Computed values

At the GGA-PBE level, CoAs (space group Pnma) shows a volume per atom of 13.4 A^3/atom. As measured, it has a volume of 13.52 Å³/atom (diffraction).
According to GGA-PBE, B20 FeSi (remark: without LO-TO splitting) has an ω_max(Γ) of 464 1/cm. As measured, it has a highest zone-centre phonon of 454 cm⁻¹ (cubic B20, single crystal, 4 K, far-infrared reflectivity).
According to SevenNet-l3i5 (machine-learned potential), HfO6SnSr2 (space group P4/m, No. 83) has a frequency of the lowest Γ-point optical mode (negative values denote imaginary frequencies) of 50.56 1/cm.
At the AM05 level, FeMn5Sn2 (space group Amm2, No. 38) (at 15 GPa) shows a maximum local spin moment of 1.605 Bohr magnetons.
At the DFT-LDA level, a sheet of MoSeS shows a calculated energy gap of 1.70 eV.
At the r2SCAN meta-GGA level, a sheet of HfSSe (-0.5% biaxial strain in its plane) shows a valence band maximum below the vacuum level of 6.11 eV.
At the GGA-PBEsol level, zinc-blende SeZn (+1% biaxial strain in the (001) plane, other dimensions held) (remark: doubtful) shows an εs of 10.7. As measured, unstrained SeZn (F-43m) has a static permittivity of 9.2 (300 K).
According to MACE-MPA-0+D3(BJ) (machine-learned potential), H4RbSc (space group I-4m2, No. 119) has a volume per atom of 15.7 A^3/atom.
At the DFT-LDA level, H4NF (space group P63mc) (+1% biaxial strain in the (0001) plane, other dimensions held) (remark: without LO-TO splitting) shows an ω_max(Γ) of 3042 1/cm. Experimentally, unstrained H4NF (P63mc) has a highest zone-centre phonon of 2876 cm⁻¹ (powder, Raman spectroscopy).
According to GGA-PBEsol, Bi2O2Se (space group I4/mmm) (+0.75% uniaxial strain along [001]) has a volume per atom of 18.9 A^3/atom. Measurements on unstrained Bi2O2Se (I4/mmm) find a volume of 18.49 Å³/atom (diffraction).
At the GGA-PBEsol level, TiMoC (space group P3m1) shows a DOS within ~0.2 eV of EF of 0.639 states/eV per atom and an average vF of 2.082 10⁵ m/s.
At the r2SCAN meta-GGA level, B4Rh5 (space group P63/mmc, No. 194) (-1% uniaxial strain along [11-20]) shows an E(ε) − E(0) of 0.688 meV atom⁻¹ and a uniaxial stress (+ tensile, − compressive) of -2.020 GPa.